Ca₃Cr₂O₇ (calcium chromium oxide) (I4/mmm) by r²SCAN+rVV10 (remark: not the ground state) → calculated band gap 0.00 eV
Ti₂NbCrC₃ (titanium niobium chromium carbide) (Cm), on the lattice of Ti2TaNbC3 by DFT (r2SCAN) → calculated band gap 0.00 eV
Pt₇Ni intermetallic (Fm-3m), -1% uniaxial strain along [111] by hybrid DFT (HSE06) → calculated band gap 0.00 eV
Na₂CaHfTe₄ (sodium calcium hafnium telluride) (P2/m), +2% biaxial strain in the (010) plane by DD-PBE0 → calculated band gap 0.87 eV
CdI2-type zirconium diselenide by hybrid DFT (HSE06) → calculated band gap 0.97 eV [experiment: band gap 1.18 eV]
V₃NiN (vanadium nickel nitride) (Pm-3m) by hybrid DFT (HSE06) → calculated band gap 0.00 eV
HfTi3C2Se2 (P3m1) by LAK → calculated band gap 0.00 eV
Ti₃SeTe₅ (P3m1), +1.5% shear strain between [1-100] and [11-20] by r²SCAN+D3(BJ) → calculated band gap 0.00 eV
ordered In₀.₈₇₅Al₀.₁₂₅P (Amm2) by HSE12 → calculated band gap 1.95 eV
C₆H₁₀Cl₄N₄Sn (P-1) by r²SCAN+rVV10 → calculated band gap 1.83 eV
BaSiO3 (P212121), -1.2% biaxial strain in the (100) plane by DFT (r2SCAN) → calculated band gap 5.44 eV
CuZr₂Sb₃ (copper zirconium antimonide) (P-4m2) by DFT (PBEsol) → calculated band gap 0.00 eV
Pb₅Sn₂Se₇ (lead tin selenide) (Immm) by SOGGA → calculated band gap 0.00 eV
Hf₂IrSi₂ (hafnium iridium silicide) (C2/m), at 8 GPa by rMGGAC → calculated band gap 0.00 eV
GaAlNBi (Pmn2₁), +3.6% biaxial strain in the (010) plane by r²SCAN+D3(BJ) → calculated band gap 0.00 eV
Nb2Se3 (P21/m), +2.4% biaxial strain in the (100) plane by hybrid DFT (HSE06) → calculated band gap 0.00 eV [experiment: unstrained Nb2Se3 (P21/m): band gap 0 eV (a metal, no gap)]
Ir₃Pd₅ intermetallic (Cmmm) by TPSS → calculated band gap 0.00 eV
Co₄NiVS₈ (cobalt nickel vanadium sulfide) (R3m), +2% biaxial strain in the (0001) plane by DFT (r2SCAN) (remark: doubtful: the gap is so narrow that the bands may be crossed or inverted) → calculated band gap 0.10 eV
PbB₂ZrO₆ (R-3) by LAK → calculated band gap 4.56 eV
In3Al4As4P3 (R3m) by hybrid DFT (HSE06) → calculated band gap 1.47 eV
sodium trichloride (R-3m) by hybrid DFT (HSE06) → calculated band gap 3.67 eV
CoCu2Al4 (C2/m), +2% biaxial strain in the (001) plane by HISS → calculated band gap 0.00 eV
Zr₄NiCu intermetallic (I422) by DFT-LDA → calculated band gap 0.00 eV
Cu3Au-type Pd₃Pu by LDA (VWN) (remark: not the ground state) → calculated band gap 0.00 eV [experiment: band gap 0 eV (AuCu3 type, a metal, no gap)]